Calculated properties

## In₂AlGa₂As₄Sb (Cm, #8)
PET-OMAD-S (machine-learned potential) results
polycrystalline longitudinal sound velocity: 4.253 km/s
S-wave velocity of the polycrystalline material: 2.343 km/s
ΘD (elastic): 262.5 K

## SnAl₂GeO₆ (R3, #146)
SevenNet-0 (machine-learned potential) results
C44: 48.77 GPa
largest normal-mode wavenumber at the simulation cell's Brillouin-zone center: 725.9 1/cm
Poisson's ratio (Hill): 0.320
polycrystalline longitudinal sound velocity: 6.720 km/s
S-wave velocity of the polycrystalline material: 3.457 km/s
ΘD (elastic): 526.5 K

## SiGe (Ama2, #40), (100) slab, 7.8 Å thick hydrogen-passivated film
r²SCAN results
slab thickness between the outermost non-H nuclei: 5.942 Å
shortest distance between non-H atoms: 2.346 Å

## zinc(II) oxide (F-43m, #216)
r²SCAN results
computed energy band gap: 1.13 eV
experiment: band gap = 3.27 eV (zinc blende)

## TaPtSe₄ (P-3m1, #164), indium substituting for platinum (In_Pt), site fraction 1/4
rev-vdW-DF2 results
a-axis lattice constant: 3.624 Å
lattice constant c: 11.89 Å
average distance from the impurity site to the 6 nearest atoms: 2.677 Å
atomic volume change ΔΩ/Ω0: 1.599 %

## cubic BAs (F-43m), (110) surface, 15.3 Å film
PBE results
surface energy per unit area: 1.47 J m⁻²

## 2H-SiC (P63mc)
GFN1-xTB (tight binding) results
average volume per atom: 11.3 Å^3/atom
experiment: volume = 10.34 Å³/atom (diffraction)

## normal spinel Mg2TiO4 (Fd-3m), Cl substituting for O, 3.12% Cl
PBEsol results
a-axis lattice constant: 8.438 Å
average distance from the dopant atom to the nearest neighboring atom: 2.392 Å
atomic volume change ΔΩ/Ω0: 2.120 %

## Sn₂Ge₂P₂IBr, two-dimensional crystal
r²SCAN results
remark: doubtful
conduction band minimum below the vacuum level: 4.22 eV

## Pd₄GeSi (C2/m, #12), (100) slab, 13.2 Å slab
PBEsol results
surface energy per unit area: 1.10 J m⁻²

## cementite-type Pd₃P, (010) slab, 3.7 Å slab
PBEsol results
avg. NN distance rNN: 2.287 Å
vertical distance between the film's topmost and bottommost nuclei: 2.670 Å
minimum distance between any two atoms: 2.264 Å

## CdCl2 (R-3m), sheet, 1 layer
PBE+D3(BJ) results
conduction band minimum below the vacuum level: 4.06 eV

## HgAlInSe4 (C2)
LDA results
remark: doubtful: it includes the strain energy of another functional's geometry
enthalpy of mixing ΔH_mix from the I-4 end members HgIn₂Se₄ and HgAl₂Se₄: 2.656 meV/atom

## AlBN₂, two-dimensional crystal
LDA results
a-axis lattice constant: 2.742 Å
cell parameter along the b axis: 4.955 Å
z_max − z_min of the atomic positions: 0.000 Å

## hexagonal trisodium antimonide, (0001) slab, 4.8 Å slab
PBE+D3(BJ) results
E_vac − E_VBM: 2.82 eV
experiment: Na3Sb (P63/mmc): ionisation energy = 3.1 eV (film, effective photoemission threshold of photocathode)

## NbSnS2 (P63/mmc)
PBE results
a-axis lattice constant: 3.346 Å
lattice constant c: 17.55 Å
experiment: a = 3.324, c = 17.37 Å (hexagonal, Sn-intercalated NbS2)

## gamma-tin(IV) nitride
PBE results
a-axis lattice constant: 9.142 Å
experiment: a = 9.037 Å (powder, neutron diffraction)

## NbWS₂Se₂, two-dimensional crystal, at an in-plane biaxial strain of +1.6%
PBE results
density of states within about 0.4 eV of the Fermi energy: 0.452 states/eV per atom

## WRu₃O₈ (P2/m, #10)
PET-OMat-S (machine-learned potential) results
bulk modulus B0: 239 GPa

## Nb₃MoCo₈ (P-4m2, #115)
PBE results
theoretical density: 9.313 g/cm³
avg. NN distance rNN: 2.486 Å
a-axis lattice constant: 4.743 Å
lattice constant c: 6.707 Å
mean separation ⟨d⟩ between niobium and its 16 closest neighbors: 2.817 Å
mean separation ⟨d⟩ between molybdenum and its 16 closest neighbors: 2.798 Å

## platinum, substitutional copper (Cu_Pt), site fraction 1/27
r2SCAN+SOC results
remark: doubtful: it includes the strain energy of another functional's geometry
energy of substitution: -0.49 eV

## L12 Fe₃Ge, (111) slab, 4.2 Å slab
PBE results
avg. NN distance rNN: 2.471 Å
vertical distance between the film's topmost and bottommost nuclei: 2.587 Å
minimum distance between any two atoms: 2.430 Å

## CsTlClI (P4mm, #99), (110) slab, 14.1 Å slab
PBE results
E_vac − E_VBM: 5.04 eV

## YIrC₂ (Amm2, #38), (110) slab, 8.5 Å slab
optB88-vdW results
conduction band minimum below the vacuum level: 3.65 eV

## NaLaHf2O6 (Imm2)
MACE-MPA-0 (machine-learned potential) results
average volume per atom: 13.4 Å^3/atom

## RbCa₂AsSe (I-4m2, #119), phosphorus substituting for selenium (P_Se), site fraction 1/5
r²SCAN results
a-axis lattice constant: 4.974 Å
lattice constant c: 16.43 Å
average distance from the impurity site to the 2 nearest atoms: 2.766 Å
atomic volume change ΔΩ/Ω0: 0.069 %

## double perovskite cesium sodium scandium chloride (Fm-3m, #225), titanium substituting for scandium (Ti_Sc), site fraction 1/4
PBEsol results
total magnetization of the cell: 1 Bohr magnetons
largest local spin magnetic moment μ_spin: 0.764 Bohr magnetons

## Na₃Ba₂SrP₃ (Amm2, #38)
MACE-MPA-0 (machine-learned potential) results
VRH shear modulus G: 23.20 GPa
Young's modulus E in the Hill approximation: 57.65 GPa
largest normal-mode wavenumber at the simulation cell's Brillouin-zone center: 212.9 1/cm
enthalpy of mixing ΔH_mix from the P-62m end members NaSrP and NaBaP: 2.172 meV/atom
Poisson's ratio (Hill): 0.242
polycrystalline longitudinal sound velocity: 4.413 km/s

## Pb₂CGe (R3m, #160), (11-20) slab, 6.2 Å slab
PBEsol results
remark: doubtful: it includes the strain energy of another functional's geometry
surface energy per unit area: -0.18 J m⁻²

## yttrium monoaluminate (R32, #155)
MACE-MPA-0+D3(BJ) (machine-learned potential) results
average volume per atom: 11.5 Å^3/atom
experiment: YAlO3 (P63/mmc): volume = 12.34 Å³/atom (diffraction)

## Ti₂RuAl (P4/mmm, #123)
PBEsol results
computed energy band gap: 0.00 eV

## CuRh₂N₂Cl₂ (R3m, #160), neutral rhodium antisite on the copper site (Rh_Cu) (3-fold site), 28-atom supercell, referenced to the pure elements
PBE results
remark: doubtful: it includes the strain energy of another functional's geometry
formation energy E_f: 0.44 eV